First-principles data

orthorhombic HoIn9 in Cmmm by DFT-r2SCAN → formation enthalpy -0.17 eV/atom
hexagonal Li4Pd3Ag in P-6m2 by DFT-r2SCAN → formation enthalpy -0.34 eV/atom
Ba2YbPt2 in Immm by DFT-r2SCAN → formation enthalpy -0.79 eV/atom
tetragonal Zr2Pt in I4/mmm by DFT-r2SCAN → formation enthalpy -0.78 eV/atom
rhombohedral Li8SnO6 in R-3 by r²SCAN+rVV10 → formation enthalpy -2.07 eV/atom
RhTe6I3 in R-3c by r²SCAN+D4 → formation enthalpy -0.24 eV/atom
hexagonal B2As4O9 in P63 by r²SCAN+rVV10 → formation enthalpy -1.63 eV/atom
monoclinic LaMg2I7 in P21/m by HSE06+D3 → formation enthalpy -1.41 eV/atom
tetragonal Zr3SnO8 in I-42m by DFT-r2SCAN → formation enthalpy -3.22 eV/atom
orthorhombic CaIn7Sn in Fmm2 by DFT-PBEsol → formation enthalpy -0.15 eV/atom
monoclinic Cd(SCN)2 in P21/c by DFT-r2SCAN → formation enthalpy 0.07 eV/atom; vs expt.: Cd(SCN)2 (phase not stated): formation enthalpy = 12.43 kcal/mol (298 K)
tetragonal BaGaN in P4/nmm by r²SCAN+rVV10 → formation enthalpy -0.63 eV/atom
rhombohedral Ti3N2H in R3m by DFT-r2SCAN → formation enthalpy -1.51 eV/atom
orthorhombic K2S3 in Cmc21 by DFT-r2SCAN → formation enthalpy -0.95 eV/atom; vs expt.: formation enthalpy = -0.969 eV per atom (at 298 K, from a table of recommended values)
hexagonal VCr2AlC2 in P63/mmc by DFT-r2SCAN → formation enthalpy -0.30 eV/atom
monoclinic AlNbO4 in C2/m by DFT-PBEsol → formation enthalpy -2.90 eV/atom
monoclinic Rb3HfSbS2 in Cm by DFT-PBE → formation enthalpy -0.94 eV/atom
Th2Si(P2O7)3 in P21/m by PBE0 → formation enthalpy -2.75 eV/atom
rhombohedral K2Ga2As2O7 in R-3m by r²SCAN+rVV10 → formation enthalpy -1.85 eV/atom
orthorhombic Sr2Au3Ge5 in Ibam by DFT-PBE → formation enthalpy -0.46 eV/atom
trigonal In3SbSe2 in P3m1 by r²SCAN+rVV10 → formation enthalpy -0.42 eV/atom
RbSnCl3 in Cmcm by r²SCAN+rVV10 → formation enthalpy -1.66 eV/atom
orthorhombic GeH2I2 in Fmm2 by r²SCAN+rVV10 → formation enthalpy -0.12 eV/atom
TaTe2 in R3m by r²SCAN+rVV10 → formation enthalpy -0.41 eV/atom